Compound & Symmetry & Theory & Result & experimental value \\
\hline
PdSn$_4$ intermetallic & #68 & r2SCAN meta-GGA & net magnetization 0.0 μB/atom & - \\
AlBN$_2$ & #122 & HSE06 hybrid DFT & formation enthalpy -1.2 eV/atom & - \\
V$_2$SiS$_4$ & #227 & HSE06 hybrid DFT & calculated minimum direct band gap 1.72 eV & - \\
FeO2 & I-42d & r²SCAN+U & average volume per atom 15 Å³/atom & FeO2 (P1): volume 14.21 Å³/atom (diffraction) \\
tellurium pentoxide & #18 & HSE06 hybrid DFT & net magnetization 0.0 μB/atom & - \\
chromium molybdenum fluoride CrMoF$_6$ & #148 & r²SCAN+U+rVV10 & maximum on-site magnetic moment 2.37 Bohr magnetons; volume magnetization μ$_{0M}$ 0.00 T; energy of the lowest non-ferromagnetic order relative to the ferromagnetic state -4 meV per magnetic atom & - \\
Na$_2$Pt intermetallic & #224 & r²SCAN+rVV10 & volumetric mass density 3.40 g/cm^3; formation energy ΔE$_{cp}$ relative to the most competing phases 721 meV atom⁻¹; cohesive energy per atom 2.26 eV/atom & - \\
RbNaAl$_2$(CN$_2$)$_4$ & #18 & r2SCAN meta-GGA & bulk modulus K 91 GPa & - \\